{"formula": "ordered MgTe₀.₂₅Se₀.₇₅", "sg": "R3m, #160", "case": "Br_Se (site 1 of 3), at a (0001) biaxial strain of -3% (ordered structure's axes), site fraction 1/12", "xc": "r2SCAN meta-GGA", "remark": "doubtful: it includes the strain energy of another functional's geometry", "substitutional energy [eV]": 2.05}
{"formula": "wurtzite ZnTe", "sg": "P63mc", "case": "(10-10) surface, 7.5 Å film", "xc": "WC", "E_vac − E_VBM [eV]": 5.32, "measured": "ZnTe (F-43m): ionisation energy = 5.79 eV"}
{"formula": "B3 MgTe(110)", "case": "9.2-Å-thick slab", "xc": "DFT (PBE)", "electron affinity (EA) [eV]": 3.29}
{"formula": "FeNiSi2", "sg": "P21", "case": "(100) surface, 13.4 Å film", "xc": "DFT (PBE)", "remark": "doubtful", "WF [eV]": 4.60}
{"formula": "Ti₂WNbSi₄", "sg": "Pmm2, #25", "xc": "r2SCAN meta-GGA", "V/N [Å^3/atom]": 15.0}
{"formula": "OsSnS(100)", "sg": "Pmn2₁, #31", "case": "6.1-Å-thick slab", "xc": "DFT (PBEsol)", "mean nearest-neighbour distance [Å]": 2.363, "distance between the top and bottom atomic planes of the slab [Å]": 4.730, "shortest interatomic distance d_min [Å]": 2.228}
{"formula": "ScSnGeSbSe5", "sg": "P3m1", "xc": "rVV10", "effective mass of electrons [m_e]": 0.55}
{"formula": "LiF", "sg": "Fm-3m", "xc": "r2SCAN meta-GGA", "computed widest DOS gap near the Fermi level E_F [eV]": 10.05, "computed HOMO-LUMO gap [eV]": 10.05, "measured": "band gap = 13.6 eV (direct)"}
{"formula": "In₃Ga₃S₂Se₄", "sg": "Cm, #8", "case": "2D form, thickness of 2 layers", "xc": "PBE+D3", "computed E_g [eV]": 1.34}
{"formula": "PbSnS₂(101̄0)", "sg": "R3̄m, #166", "case": "8.3-Å-thick slab", "xc": "DFT-LDA", "E_vac − E_VBM [eV]": 4.78}
{"formula": "TiTe₂(001)", "sg": "Fd3̄m, #227", "case": "8.1-Å-thick slab", "xc": "DFT (PBEsol)", "computed E_g [eV]": 0.00, "measured": "bulk TiTe2 (P-3m1): band gap = 0 eV (metallic, no gap)"}
{"formula": "CuPt-ordered In₀.₅Al₀.₅P(112̄0)", "sg": "R3m, #160", "case": "4.1-Å-thick slab", "xc": "HSE06@PBE", "E_vac − E_VBM [eV]": 6.21}
{"formula": "ordered Cd₀.₅Zn₀.₅Se(112̄0)", "sg": "P3m1, #156", "case": "8.3-Å-thick slab", "xc": "DFT-LDA", "E_vac − E_VBM [eV]": 6.06}
{"formula": "MnNiTe₂", "sg": "R3̄m, #166", "xc": "DFT (PBEsol)", "enthalpy of formation [eV/atom]": 0.03}
{"formula": "ordered Sn₀.₁₂₅Si₀.₈₇₅", "sg": "Cmm2, #35", "xc": "DFT (PBEsol)", "computed E_g [eV]": 0.00}
{"formula": "Hf₃SSe₅", "sg": "P3m1, #156", "case": "neutral V_Se (site 4 of 5), pure-element reservoirs, 36-atom supercell", "xc": "PBE+D3(BJ)", "formation energy E_f [eV]": 3.77}
{"formula": "Zn₆P₃BrCl₂", "sg": "P31m, #157", "xc": "PBE+D3(BJ)", "largest normal-mode wavenumber at the simulation cell's Brillouin-zone center [cm⁻¹]": 405.5}
{"formula": "Ta₂C", "case": "(101̄0)-oriented slab, thickness ≈ 8 Å, Nb substituted for the outermost Ta", "xc": "DFT (PBE)", "density of states within about 0.2 eV of the Fermi energy [states/eV per atom]": 0.716}
{"formula": "TaFeP", "sg": "Pnma", "case": "(010) surface, 7.1 Å film", "xc": "DFT (PBEsol)", "WF [eV]": 4.67}
{"formula": "InGa₂Al₃P₅N", "sg": "Cm, #8", "xc": "DFT (PBE)", "energy of mixing ΔE_mix (reference states: InGa₂Al₃P₆ and InGa₂Al₃N₆, both in space group P1) [meV atom⁻¹]": 100.4}
{"formula": "ScInO₃", "sg": "C2/m, #12", "xc": "DFT (PBE)", "computed minimum direct energy gap [eV]": 3.080}
{"formula": "InSe", "sg": "R3m, #160", "case": "2D form, thickness of 2 layers", "xc": "PBE+D3(BJ)", "electron affinity (EA) [eV]": 4.55, "measured": "InSe (layered, R3m): electron affinity = 4.45 eV (few layers)"}
{"formula": "Sc3AlN4", "sg": "C2/m", "case": "(010) surface, 6.2 Å film", "xc": "r2SCAN+D3(BJ)", "remark": "doubtful: it includes the strain energy of another functional's geometry", "surface energy per unit area [J/m2]": 3.01}
{"formula": "NiSi₂(100)", "sg": "I4/mcm, #140", "case": "11.0-Å-thick slab", "xc": "r2SCAN meta-GGA", "density of states within about 0.2 eV of the Fermi energy [states/eV per atom]": 0.286}
{"formula": "ordered Ga₀.₂₅Al₀.₇₅N", "sg": "P3m1, #156", "case": "C_N (site 2 of 4), doped at 1 in 16, biaxially strained by +3% in the (0001) plane", "xc": "DFT (PBEsol)", "a-axis length [Å]": 3.224, "c-axis length [Å]": 9.953, "average distance from the impurity site to the 4 nearest atoms [Å]": 1.978, "change in cell volume per atom [%]": 0.501}
{"formula": "TiNbSi₄(010)", "sg": "Amm2, #38", "case": "3.5-Å-thick slab", "xc": "DFT (PBEsol)", "WF [eV]": 4.71}
{"formula": "AuIn₄", "sg": "C2/m, #12", "xc": "DFT (PBEsol)", "shortest interatomic distance d_min [Å]": 2.801}
{"formula": "CuAl₃", "sg": "P4/mmm, #123", "case": "neutral V_Cu, in the copper-rich limit, using a cell of 32 atoms", "xc": "DFT (PBE)", "formation energy E_f [eV]": 0.82}
{"formula": "fluorite-type LaH₂", "sg": "Fm3̄m, #225", "xc": "DFT (PBEsol)", "enthalpy of formation [eV/atom]": -0.67, "measured": "formation enthalpy = -208 kJ/mol (298 K)"}
{"formula": "Al₂CO", "sg": "Ima2, #46", "case": "As_O (site 2 of 2), sublattice concentration 1/8", "xc": "HSEsol", "computed HOMO-LUMO gap [eV]": 0.000}
{"formula": "rock-salt ZrN", "xc": "DFT-LDA", "density of states within about 0.2 eV of the Fermi energy [states/eV per atom]": 0.321, "Fermi-surface average of v_F [10⁵ m/s]": 10.51}
{"formula": "ordered AlAs₀.₂₅P₀.₇₅", "sg": "P4̄3m, #215", "xc": "RPBE", "effective mass of electrons [m_e]": 0.31}